Computed values

Q: What does SevenNet-0 (machine-learned potential) give for the indium gallium phosphide In2GaP3 in Imm2, No. 44?
A: The volume is 24 Å³/atom.

Q: What does PBE give for the barium strontium hafnium oxide BaSrHf2O6 in Pmm2, No. 25 (uniaxially strained by +1.2% along [001])?
A: The longest distance from Ba to its first shell of neighbours is 3.015 Å and the mean transverse strain is -0.291 %.

Task: estimate the SCAN result for HfGeO4 in P-4m2.
Answer: formation energy -2.6 eV/atom

Q: What does PBE+D3(BJ) give for Ti2Se3S in Cm?
A: The mean distance from the Ti site to its 6 nearest neighbours is 2.508 Å.

Q: What does LDA give for K3InF6 in Fm-3m?
A: The theoretical band gap is 5.0 eV.

Task: estimate the RPBE result for LaLuO3 in P3m1 (remark: doubtful: it includes the strain energy of another functional's geometry).
Answer: formation energy -3.2 eV/atom

Q: What does PBEsol give for PbSiS4 in I-4 (at 1.5 GPa)?
A: The hole mass (harmonic mean over directions) is 0.579 m_e.

Task: estimate the r²SCAN result for the scandium aluminum nitride ScAlN2 in R-3m, No. 166.
Answer: theoretical smallest direct gap 1.972 eV

Task: estimate the PET-MAD-S 1.6+D3(BJ) (machine-learned potential) result for the scandium indium aluminum nitride Sc2InAl2N5 in C2/m, No. 12.
Answer: formation energy -1.5 eV/atom

Q: What does r²SCAN give for ReMoS3Se in Pm, No. 6 (biaxial ε∥ = +1%, (001) plane)?
A: The density of states within about 0.4 eV of the Fermi level is 0.410 states/eV per atom.

Task: estimate the PBEsol result for In3Ag5O4 in C2/m.
Answer: density 7.139 g/cm³, mean distance to the nearest neighbour 2.131 Å, lattice constant a 10.60 Å, lattice constant b 6.158 Å, lattice constant c 8.094 Å and β of the conventional cell 123.4 °

Task: estimate the CHGNet 0.3.0+D3(BJ) (machine-learned potential) result for W3MoS2Se6 in P3m1 (-0.8% biaxial strain in the (0001) plane).
Answer: energy relative to the unstrained cell 1.631 meV/atom and mean in-plane stress, positive in tension -1.601 GPa

Q: What does SevenNet-0+D3(BJ) (machine-learned potential) give for the beryllium cadmium zinc telluride BeCdZnTe3 in P3m1, No. 156?
A: The formation energy is -0.3 eV/atom.

Q: What does optB88-vdW give for the yttrium rhenium iridium silicide YReIr2Si2 in Cmmm, No. 65 (remark: doubtful)?
A: The density of states within about 0.2 eV of the Fermi level is 0.767 states/eV per atom.

When CuCl (P63mc) is measured, the volume is 21.25 Å³/atom (diffraction).
Task: estimate the CHGNet 0.3.0 (machine-learned potential) result for beta-copper(I) chloride.
Answer: volume 20 Å³/atom

Q: What does LDA give for the Co-Ni-Al compound Co2Ni5Al7 in P2/m, No. 10?
A: The volume is 11 Å³/atom.